Simulation summary

Calculations on Zn$_6$SbIO$_{12}$ (R-3) with r²SCAN+rVV10 yield a mean atomic volume of 11 Å³/atom.
Calculations on Ba$_8$AgBi$_8$Cl$_{39}$ (P2) with HSEsol yield a mean atomic volume of 33 Å³/atom.
With r²SCAN+rVV10, we obtain for Pb$_{35}$Bi$_2$Ti$_{11}$O$_{72}$ (Pm) a mean atomic volume of 15 Å³/atom.
Calculations on ScZr$_2$Pt$_2$ (I4/mmm) with PBEsol yield a mean atomic volume of 18 Å³/atom.
With r²SCAN+rVV10, we obtain for Ba(O$_2$)$_2$ (P6$_3$/mmc) a mean atomic volume of 14 Å³/atom.
Calculations on NaLi$_4$Mg$_4$Zn$_5$BeAl$_5$Te$_{20}$ (P1) with r2SCAN yield a mean atomic volume of 30 Å³/atom.
Calculations on ordered GaGeSe$_{0.5}$S$_{0.5}$ (R3m) with r²SCAN+rVV10 yield a mean atomic volume of 23 Å³/atom.
Calculations on Heusler Pd$_2$MnSb with r2SCAN yield a mean atomic volume of 17 Å³/atom. In experiments on it, the volume is 16.57 Å³/atom (diffraction).
Calculations on Zn2FeRu(P2O7)2 (P-1) with r²SCAN+rVV10 yield a mean atomic volume of 11 Å³/atom.
With r2SCAN, we obtain for U2SbN2 (I4/mmm) a mean atomic volume of 19 Å³/atom. Experiment gives it a volume of 18.70 Å³/atom (diffraction).
With r2SCAN, we obtain for ordered InAs$_{0.75}$P$_{0.25}$ (P-43m) a mean atomic volume of 28 Å³/atom.
Calculations on GdAg24Al7F48 (P-1) with r2SCAN yield a mean atomic volume of 13 Å³/atom.
Calculations on Sr11O10S (R-3m) with r2SCAN yield a mean atomic volume of 18 Å³/atom.
With r²SCAN+rVV10, we obtain for MgGeTeO$_6$ (P4$_2$nm) a mean atomic volume of 10 Å³/atom.
Calculations on TlScSiSeS3 (P212121) with r2SCAN yield a mean atomic volume of 24 Å³/atom.
With r2SCAN, we obtain for KMg$_2$(BF$_4$)F$_4$ (P2$_1$/m) a mean atomic volume of 13 Å³/atom.